DFT results

[vdW-DF2] AlOCl in Pmmn: volume = 16 Å³/atom; vs expt.: volume 16.71 Å³/atom (diffraction)
[r2SCAN+rVV10] diamond (C): highest phonon at Γ with LO-TO splitting = 1326 cm⁻¹; vs expt.: zone-centre LO phonon 39.96 THz (diamond)
[HSE] CsLu7Se11 in Cmce: theoretical least direct gap = 2.49 eV
[r2SCAN+D4] tremolite (Ca2Mg5Si8O22(OH)2): volume = 11 Å³/atom; vs expt.: volume 11.03 Å³/atom (diffraction)
[GGA-PBE] paramelaconite (Cu4O3): volume = 12 Å³/atom; vs expt.: volume 12.09 Å³/atom (diffraction)
[r²SCAN] Li2MoO3(TeO3) in P2_1/c: volume = 12 Å³/atom; vs expt.: volume 12.17 Å³/atom (293 K, diffraction)
[PBE+D3] hcp Cd in P63/mmc: isotropic shear modulus = 19.6 GPa, isotropic Young's modulus = 52.4 GPa, isotropic Poisson's ratio = 0.340, elastic constant C11 = 100 GPa, elastic constant C12 = 47.8 GPa, elastic constant C13 = 41.7 GPa; vs expt.: shear modulus 24.1 GPa, Young's modulus 49.9 GPa (A3), Poisson's ratio 0.3 (polycrystal, 295 K), C11 121 GPa (hcp, single crystal), C12 39.8 GPa (single crystal, 298 K), C13 41 GPa (hexagonal, single crystal, 298 K, adiabatic)
[LAK] hexagonal close-packed Lu: volume = 31 Å³/atom; vs expt.: volume 29.69 Å³/atom (diffraction)
[B3LYP] orthorhombic LiInS2, structure relaxed at the r²SCAN level: theoretical least direct gap = 3.61 eV; vs expt.: band gap 3.72 eV (orthorhombic wurtzite-type (beta-NaFeO2 type), single crystal, 80 K, optical absorption edge)
[G₀W₀@r2SCAN] Na2In2SiS6 in Cc, structure relaxed at the r²SCAN level: theoretical band gap = 4.2 eV; vs expt.: band gap 3.27 eV (monoclinic)
[r2SCAN+D3] Co2Si in Pnma: net moment = 0.5 μB/atom
[HSE06+D3] BaLa2In2S7 in Pbam: theoretical band gap = 2.1 eV
[r2SCAN0] rocksalt LaP in Fm-3m, structure relaxed at the r²SCAN level: theoretical band gap = 0.9 eV
[optB86b-vdW] Ba2YCu3O7 in Pmmm (remark: the same as without the splitting, since it is a metal in optB86b-vdW): highest phonon at Γ with LO-TO splitting = 577 cm⁻¹
[HSEsol] tetragonal Ni3P: volume = 10 Å³/atom; vs expt.: volume 10.98 Å³/atom (diffraction)
[LDA] Fe2BP3O12 in P6_3/m: theoretical least direct gap = 1.01 eV